With PBEsol, harmonic, we obtain for rhodium cadmium hydride (Rh₂CdH₂) [I4/mmm] (element: H) a lowest non-acoustic phonon frequency at Γ using the PBEsol functional (negative values denote imaginary modes) of -247 cm-1, a highest zone-centre vibrational frequency in PBEsol neglecting LO–TO splitting of 915 cm-1, a lowest phonon frequency at cell-doubling q-points (PBEsol, negative if imaginary) of -275 cm-1, a GGA-PBEsol frequency of the leading phonon instability (negative, 0 if absent) of -281 cm-1 and a highest phonon frequency calculated with PBEsol of 952 cm-1.
Calculations on epsilon-TaN [P6̄2m] with PBEsol, harmonic yield a lowest non-acoustic phonon frequency at Γ using the PBEsol functional (negative values denote imaginary modes) of 148 cm-1, a highest zone-centre vibrational frequency in PBEsol neglecting LO–TO splitting of 705 cm-1, a lowest phonon frequency at cell-doubling q-points (PBEsol, negative if imaginary) of 103 cm-1, a GGA-PBEsol frequency of the leading phonon instability (negative, 0 if absent) of 0 cm-1, a highest phonon frequency calculated with PBEsol of 710 cm-1 and an average phonon frequency (PBEsol) of 401 cm-1.
Calculations on lanthanum nickel germanide (LaNiGe) [P6₃/mmc] with PBEsol, harmonic yield a lowest non-acoustic phonon frequency at Γ using the PBEsol functional (negative values denote imaginary modes) of 75 cm-1, a highest zone-centre vibrational frequency in PBEsol neglecting LO–TO splitting of 243 cm-1, a lowest phonon frequency at cell-doubling q-points (PBEsol, negative if imaginary) of 42 cm-1, a GGA-PBEsol frequency of the leading phonon instability (negative, 0 if absent) of 0 cm-1, a highest phonon frequency calculated with PBEsol of 246 cm-1 and an average phonon frequency (PBEsol) of 131 cm-1.
Calculations on NaPd₃Tl₅ intermetallic [P6/mmm] (element: Na, at: A) with PBEsol, harmonic yield a lowest non-acoustic phonon frequency at Γ using the PBEsol functional (negative values denote imaginary modes) of 32 cm-1, a highest zone-centre vibrational frequency in PBEsol neglecting LO–TO splitting of 206 cm-1, a lowest phonon frequency at cell-doubling q-points (PBEsol, negative if imaginary) of 2 cm-1, a GGA-PBEsol frequency of the leading phonon instability (negative, 0 if absent) of 0 cm-1, a highest phonon frequency calculated with PBEsol of 206 cm-1 and an average phonon frequency (PBEsol) of 85 cm-1.
With PBEsol, harmonic, we obtain for LiMgPdAl [F-43m] a lowest non-acoustic phonon frequency at Γ using the PBEsol functional (negative values denote imaginary modes) of 176 cm-1, a highest zone-centre vibrational frequency in PBEsol neglecting LO–TO splitting of 403 cm-1, a lowest phonon frequency at cell-doubling q-points (PBEsol, negative if imaginary) of 88 cm-1, a GGA-PBEsol frequency of the leading phonon instability (negative, 0 if absent) of 0 cm-1, a highest phonon frequency calculated with PBEsol of 419 cm-1 and an average phonon frequency (PBEsol) of 234 cm-1.
Calculations on strontium magnesium bismuth hydride (SrMgBiH) [P3̄m1] (element: Sr) with PBEsol, harmonic yield a lowest non-acoustic phonon frequency at Γ using the PBEsol functional (negative values denote imaginary modes) of 50 cm-1, a highest zone-centre vibrational frequency in PBEsol neglecting LO–TO splitting of 1170 cm-1, a lowest phonon frequency at cell-doubling q-points (PBEsol, negative if imaginary) of 22 cm-1, a GGA-PBEsol frequency of the leading phonon instability (negative, 0 if absent) of 0 cm-1, a highest phonon frequency calculated with PBEsol of 1195 cm-1 and an average phonon frequency (PBEsol) of 280 cm-1.
With PBEsol, harmonic, we obtain for lithium nitride (LiN₃) [P6/mmm] a lowest non-acoustic phonon frequency at Γ using the PBEsol functional (negative values denote imaginary modes) of 32 cm-1, a highest zone-centre vibrational frequency in PBEsol neglecting LO–TO splitting of 2117 cm-1, a lowest phonon frequency at cell-doubling q-points (PBEsol, negative if imaginary) of -42 cm-1, a GGA-PBEsol frequency of the leading phonon instability (negative, 0 if absent) of -42 cm-1 and a highest phonon frequency calculated with PBEsol of 2117 cm-1. When LiN3 (C2/m) is measured, the highest zone-centre phonon is 2092 cm⁻¹ (infrared-active asymmetric azide stretch).
With PBEsol, harmonic, we obtain for LaCF [C2/m] a lowest non-acoustic phonon frequency at Γ using the PBEsol functional (negative values denote imaginary modes) of 86 cm-1, a highest zone-centre vibrational frequency in PBEsol neglecting LO–TO splitting of 1463 cm-1, a lowest phonon frequency at cell-doubling q-points (PBEsol, negative if imaginary) of 49 cm-1, a GGA-PBEsol frequency of the leading phonon instability (negative, 0 if absent) of 0 cm-1, a highest phonon frequency calculated with PBEsol of 1463 cm-1 and an average phonon frequency (PBEsol) of 299 cm-1.
With PBEsol, harmonic, we obtain for Hf₃IrAu₂Al₃ intermetallic [P6̄2m] (element: Au) a lowest non-acoustic phonon frequency at Γ using the PBEsol functional (negative values denote imaginary modes) of 95 cm-1, a highest zone-centre vibrational frequency in PBEsol neglecting LO–TO splitting of 371 cm-1, a lowest phonon frequency at cell-doubling q-points (PBEsol, negative if imaginary) of 60 cm-1, a GGA-PBEsol frequency of the leading phonon instability (negative, 0 if absent) of 0 cm-1, a highest phonon frequency calculated with PBEsol of 374 cm-1 and an average phonon frequency (PBEsol) of 169 cm-1.
With PBEsol, harmonic, we obtain for ruthenium phosphide (Ru₃P₂) [P3̄m1] a lowest non-acoustic phonon frequency at Γ using the PBEsol functional (negative values denote imaginary modes) of 155 cm-1, a highest zone-centre vibrational frequency in PBEsol neglecting LO–TO splitting of 417 cm-1, a lowest phonon frequency at cell-doubling q-points (PBEsol, negative if imaginary) of 32 cm-1, a GGA-PBEsol frequency of the leading phonon instability (negative, 0 if absent) of 0 cm-1, a highest phonon frequency calculated with PBEsol of 441 cm-1 and an average phonon frequency (PBEsol) of 244 cm-1.
With PBEsol, harmonic, we obtain for lutetium iridium beryllium silicide (LuIr₂BeSi) [I4mm] (element: Ir) a lowest non-acoustic phonon frequency at Γ using the PBEsol functional (negative values denote imaginary modes) of 104 cm-1, a highest zone-centre vibrational frequency in PBEsol neglecting LO–TO splitting of 563 cm-1, a lowest phonon frequency at cell-doubling q-points (PBEsol, negative if imaginary) of 64 cm-1, a GGA-PBEsol frequency of the leading phonon instability (negative, 0 if absent) of 0 cm-1, a highest phonon frequency calculated with PBEsol of 563 cm-1 and an average phonon frequency (PBEsol) of 249 cm-1.
With PBEsol, harmonic, we obtain for strontium rhodium boride (SrRh₂B₂) [I4/mmm] a lowest non-acoustic phonon frequency at Γ using the PBEsol functional (negative values denote imaginary modes) of 100 cm-1, a highest zone-centre vibrational frequency in PBEsol neglecting LO–TO splitting of 548 cm-1, a lowest phonon frequency at cell-doubling q-points (PBEsol, negative if imaginary) of 58 cm-1, a GGA-PBEsol frequency of the leading phonon instability (negative, 0 if absent) of 0 cm-1, a highest phonon frequency calculated with PBEsol of 643 cm-1 and an average phonon frequency (PBEsol) of 300 cm-1.
With PBEsol, harmonic, we obtain for magnesium technetium boride (MgTcB₄) [Immm] a lowest non-acoustic phonon frequency at Γ using the PBEsol functional (negative values denote imaginary modes) of 257 cm-1, a highest zone-centre vibrational frequency in PBEsol neglecting LO–TO splitting of 969 cm-1, a lowest phonon frequency at cell-doubling q-points (PBEsol, negative if imaginary) of 82 cm-1, a GGA-PBEsol frequency of the leading phonon instability (negative, 0 if absent) of 0 cm-1, a highest phonon frequency calculated with PBEsol of 981 cm-1 and an average phonon frequency (PBEsol) of 517 cm-1.
Calculations on Mg2Co5SiB2 [P4/mbm] with PBEsol, harmonic yield a lowest non-acoustic phonon frequency at Γ using the PBEsol functional (negative values denote imaginary modes) of 111 cm-1, a highest zone-centre vibrational frequency in PBEsol neglecting LO–TO splitting of 623 cm-1, a lowest phonon frequency at cell-doubling q-points (PBEsol, negative if imaginary) of 78 cm-1, a GGA-PBEsol frequency of the leading phonon instability (negative, 0 if absent) of 0 cm-1, a highest phonon frequency calculated with PBEsol of 697 cm-1 and an average phonon frequency (PBEsol) of 320 cm-1.
With PBEsol, harmonic, we obtain for MgGa2 [P63/mmc] (at: M) a lowest non-acoustic phonon frequency at Γ using the PBEsol functional (negative values denote imaginary modes) of 88 cm-1, a highest zone-centre vibrational frequency in PBEsol neglecting LO–TO splitting of 220 cm-1, a lowest phonon frequency at cell-doubling q-points (PBEsol, negative if imaginary) of 2 cm-1, a GGA-PBEsol frequency of the leading phonon instability (negative, 0 if absent) of 0 cm-1, a highest phonon frequency calculated with PBEsol of 241 cm-1 and an average phonon frequency (PBEsol) of 145 cm-1.
With PBEsol, harmonic, we obtain for ThPt2B2C [I4/mmm] a lowest non-acoustic phonon frequency at Γ using the PBEsol functional (negative values denote imaginary modes) of 80 cm-1, a highest zone-centre vibrational frequency in PBEsol neglecting LO–TO splitting of 1306 cm-1, a lowest phonon frequency at cell-doubling q-points (PBEsol, negative if imaginary) of 28 cm-1, a GGA-PBEsol frequency of the leading phonon instability (negative, 0 if absent) of 0 cm-1, a highest phonon frequency calculated with PBEsol of 1323 cm-1 and an average phonon frequency (PBEsol) of 327 cm-1.
With PBEsol, harmonic, we obtain for Sr₃CaPt₂ intermetallic [P4̄m2] a lowest non-acoustic phonon frequency at Γ using the PBEsol functional (negative values denote imaginary modes) of 49 cm-1, a highest zone-centre vibrational frequency in PBEsol neglecting LO–TO splitting of 185 cm-1, a lowest phonon frequency at cell-doubling q-points (PBEsol, negative if imaginary) of 25 cm-1, a GGA-PBEsol frequency of the leading phonon instability (negative, 0 if absent) of 0 cm-1, a highest phonon frequency calculated with PBEsol of 185 cm-1 and an average phonon frequency (PBEsol) of 100 cm-1.
With PBEsol, harmonic, we obtain for TlCa₂SbTe₄ [Cmmm] a lowest non-acoustic phonon frequency at Γ using the PBEsol functional (negative values denote imaginary modes) of 36 cm-1, a highest zone-centre vibrational frequency in PBEsol neglecting LO–TO splitting of 192 cm-1, a lowest phonon frequency at cell-doubling q-points (PBEsol, negative if imaginary) of 25 cm-1, a GGA-PBEsol frequency of the leading phonon instability (negative, 0 if absent) of 0 cm-1, a highest phonon frequency calculated with PBEsol of 192 cm-1 and an average phonon frequency (PBEsol) of 98 cm-1.
With PBEsol, harmonic, we obtain for barium lanthanum gallium oxide (BaLaGaO₄) [I4mm] a lowest non-acoustic phonon frequency at Γ using the PBEsol functional (negative values denote imaginary modes) of 76 cm-1, a highest zone-centre vibrational frequency in PBEsol neglecting LO–TO splitting of 585 cm-1, a lowest phonon frequency at cell-doubling q-points (PBEsol, negative if imaginary) of -65 cm-1, a GGA-PBEsol frequency of the leading phonon instability (negative, 0 if absent) of -65 cm-1 and a highest phonon frequency calculated with PBEsol of 687 cm-1.
Calculations on YPtSb [P63mc] (element: Sb) with PBEsol, harmonic yield a lowest non-acoustic phonon frequency at Γ using the PBEsol functional (negative values denote imaginary modes) of 69 cm-1, a highest zone-centre vibrational frequency in PBEsol neglecting LO–TO splitting of 197 cm-1, a lowest phonon frequency at cell-doubling q-points (PBEsol, negative if imaginary) of 49 cm-1, a GGA-PBEsol frequency of the leading phonon instability (negative, 0 if absent) of 0 cm-1, a highest phonon frequency calculated with PBEsol of 202 cm-1 and an average phonon frequency (PBEsol) of 124 cm-1.
With PBEsol, harmonic, we obtain for titanium technetium antimonide (TiTc₂Sb) [Fm3̄m] (element: Sb) a lowest non-acoustic phonon frequency at Γ using the PBEsol functional (negative values denote imaginary modes) of 208 cm-1, a highest zone-centre vibrational frequency in PBEsol neglecting LO–TO splitting of 219 cm-1, a lowest phonon frequency at cell-doubling q-points (PBEsol, negative if imaginary) of 106 cm-1, a GGA-PBEsol frequency of the leading phonon instability (negative, 0 if absent) of 0 cm-1, a highest phonon frequency calculated with PBEsol of 267 cm-1 and an average phonon frequency (PBEsol) of 191 cm-1.
With PBEsol, harmonic, we obtain for Ni3MnO4 [R-3m] a lowest non-acoustic phonon frequency at Γ using the PBEsol functional (negative values denote imaginary modes) of 111 cm-1, a highest zone-centre vibrational frequency in PBEsol neglecting LO–TO splitting of 429 cm-1, a lowest phonon frequency at cell-doubling q-points (PBEsol, negative if imaginary) of 56 cm-1, a GGA-PBEsol frequency of the leading phonon instability (negative, 0 if absent) of 0 cm-1, a highest phonon frequency calculated with PBEsol of 434 cm-1 and an average phonon frequency (PBEsol) of 266 cm-1.
Calculations on Er2Si2O7 [C2/m] with PBEsol, harmonic yield a lowest non-acoustic phonon frequency at Γ using the PBEsol functional (negative values denote imaginary modes) of 88 cm-1, a highest zone-centre vibrational frequency in PBEsol neglecting LO–TO splitting of 1066 cm-1, a lowest phonon frequency at cell-doubling q-points (PBEsol, negative if imaginary) of 55 cm-1, a GGA-PBEsol frequency of the leading phonon instability (negative, 0 if absent) of 0 cm-1, a highest phonon frequency calculated with PBEsol of 1131 cm-1 and an average phonon frequency (PBEsol) of 435 cm-1.
Calculations on Na2Pt [I4/mcm] with PBEsol, harmonic yield a lowest non-acoustic phonon frequency at Γ using the PBEsol functional (negative values denote imaginary modes) of 9 cm-1, a highest zone-centre vibrational frequency in PBEsol neglecting LO–TO splitting of 206 cm-1, a lowest phonon frequency at cell-doubling q-points (PBEsol, negative if imaginary) of -23 cm-1, a GGA-PBEsol frequency of the leading phonon instability (negative, 0 if absent) of -23 cm-1 and a highest phonon frequency calculated with PBEsol of 218 cm-1.